We ran HSE06 on a (10-11) slab of Pt2Cu (R-3m) (11.6 Å film) and found that its theoretical band gap E_g is 0.00 eV.
When a (111) slab of L12 TaRh3 (4.4 Å film) is calculated with HSE06, the theoretical band gap E_g is 0.00 eV.
When AgGaS2 (I-42d) is measured, the band gap is 2.64 eV (300 K, direct, absorption). When AgGaS2 (Fdd2) is calculated with sX-LDA, the theoretical band gap E_g is 2.06 eV.
We ran r2SCAN on the (100) surface of Co2Pd6Ni (Fmmm) (3.8 Å film) and found that its theoretical band gap E_g is 0.00 eV.
We ran WC on Al2Ga2STe5 (P1) and found that its theoretical band gap E_g is 0.00 eV.
When the (10-10) surface of MgAu4CuAl2 (R-3m) (6.4 Å film) is calculated with HSE06, the theoretical band gap E_g is 0.00 eV.
We ran HISS on a (001)-cut slab of ordered Mg2In2.5Ga0.5 (about 14 Å thick (on the ordered crystal's own axes), with Hg for the outermost In) and found that its theoretical band gap E_g is 0.00 eV.
Measurements on bulk NdZnAsO (P4/nmm) find a band gap of 1.9 eV (optical). When a (100) slab of NdZnAsO (P4/nmm) (4.0 Å film) is calculated with r2SCAN, the theoretical band gap E_g is 0.25 eV.
We ran r2SCAN on NbW3Ni4Ge4 (Pm) and found that its theoretical band gap E_g is 0.00 eV.
When a (10-10) slab of Zr6GeBi2 (P-62m) (13.2 Å film) is calculated with PBEsol, the theoretical band gap E_g is 0.00 eV.
We ran DD-r2SCANH on TeSO4 (Ima2) and found that its theoretical band gap E_g is 5.34 eV.
When a (101) slab of TiAu2 (I4/mmm) (15.8 Å film) is calculated with vdW-DF2, the theoretical band gap E_g is 0.00 eV.